DFT (PBE) predicts that monoclinic CoNiAl (Cm, no. 8) (+2% biaxial strain parallel to (001), zero out-of-plane strain) has a net magnetic moment of 0.3 μB per atom.

HSE03 gives monoclinic GeO2 (C2/m, no. 12) (lattice fixed to that of TiO2) a calculated band gap of 1.9 eV. When unstrained GeO2 (rutile, P42/mnm) is measured, the band gap is 4.68 eV.

PBE0@PBE gives monoclinic Si3Ge3N8 (Pm, no. 6) (under biaxial strain of -1.2% in the (001) plane) a calculated smallest direct gap of 5.484 eV.

MACE-MPA-0 (machine-learned potential) gives hexagonal NdNiAuSi3 (P-6m2, no. 187) an elastic constant C11 of 66.93 GPa, an elastic constant C12 of 156.8 GPa, an elastic constant C13 of 86.45 GPa, an elastic constant C33 of 230.9 GPa and an elastic constant C44 of 18.81 GPa.

PW91 gives a two-dimensional crystal of BN an electron affinity of 1.3 eV.

DFT-LDA predicts that cubic Mg3ZnO4 (Pm-3m, no. 221) (+1.6% biaxial strain parallel to (001), zero out-of-plane strain) has an energy relative to the unstrained cell of 5.826 meV/atom and a mean in-plane stress, positive in tension of 5.953 GPa.

hybrid DFT (HSE06) gives a two-dimensional crystal of GeBiSbTe4 (remark: doubtful) an ionization potential of 5.5 eV.

DFT (PBE) gives HfSi5C3Ge3 (P3m1) (remark: doubtful: it includes the strain energy of another functional's geometry) a formation energy of 0.1 eV per atom.

DFT (r2SCAN) gives rhombohedral Li2NbVO6 (R3, no. 146) a calculated smallest direct gap of 3.256 eV.

PBE+D3(BJ) predicts that hexagonal WReS4 (P-6m2, no. 187) (pressurized to 2 GPa) has a lattice constant a of 3.119 Å, a lattice constant c of 11.78 Å, a density of 8.334 g/cm³, a mean distance to the nearest neighbour of 2.397 Å and a mean distance from the W site to its 6 nearest neighbours of 2.400 Å.

PET-OMat-S (machine-learned potential) predicts that D0a TaNi3 has a volume of 12 Å³ per atom. Experimentally, TaNi3 (Pmmn) has a volume of 12.22 Å³/atom (diffraction).

DFT (PBEsol) gives Rh4SiAs (R-3m) a density of states within about 0.2 eV of the Fermi level of 0.515 states/eV per atom.

rev-vdW-DF2 gives monoclinic GaScO3 (Cm, no. 8) a mean electron effective mass of 0.41 electron masses.

DFT (PBE) gives trigonal Pb3Mg3Sb2WO14 (P321, no. 150) a mean electron effective mass of 1.01 electron masses.

PBE0@PBE predicts that orthorhombic WO3 (Cmcm, no. 63) (+3.6% strain along [001], no Poisson relaxation) has a calculated smallest direct gap of 3.429 eV. Experimentally, unstrained WO3 (P21/c) has a smallest direct gap of 3.5 eV (direct optical gap, photoelectrochemical).

DFT (PBEsol) gives a sheet of MoO3 (+2.4% biaxial strain in its plane) an electron affinity of 6.6 eV.

RPBE predicts that tetragonal TiPd2Zn (P4/mmm, no. 123) (+3% biaxial strain parallel to (001), zero out-of-plane strain) has a calculated band gap of 0.0 eV.

PBE0 gives MgSnSi2O7 (C2) a calculated band gap of 5.9 eV.

vdW-DF predicts that a two-dimensional crystal of Ga2Ge2S5 has a work function of 5.5 eV.

PBE+SOC predicts that cubic NbN (lattice fixed to that of ZrN) has a density of states within about 0.2 eV of the Fermi level of 0.536 states/eV per atom.

DFT (PBEsol) gives orthorhombic TaV2MoSi4 (Pmmm, no. 47) (pressurized to 4 GPa) a volume of 13 Å³ per atom.

DFT (PBEsol) predicts that tetragonal ScAu2 (I4/mmm, no. 139) has a density of states within about 0.2 eV of the Fermi level of 0.341 states/eV per atom and a mean Fermi velocity of 5.839 10⁵ m/s.

revPBE predicts that monoclinic B6N5Sb (Cm, no. 8) (remark: doubtful: it includes the strain energy of another functional's geometry) has a formation energy of -0.5 eV per atom.

DFT (PBEsol) predicts that orthorhombic BaPbHf2O6 (Pmm2, no. 25) (+2.4% uniaxial deformation along [001]) has a lowest optical phonon at the zone centre (negative if imaginary) of 39.06 cm⁻¹, a mean electronic relative permittivity of 5.275 and a long-wavelength refractive index (mean over directions) of 2.297.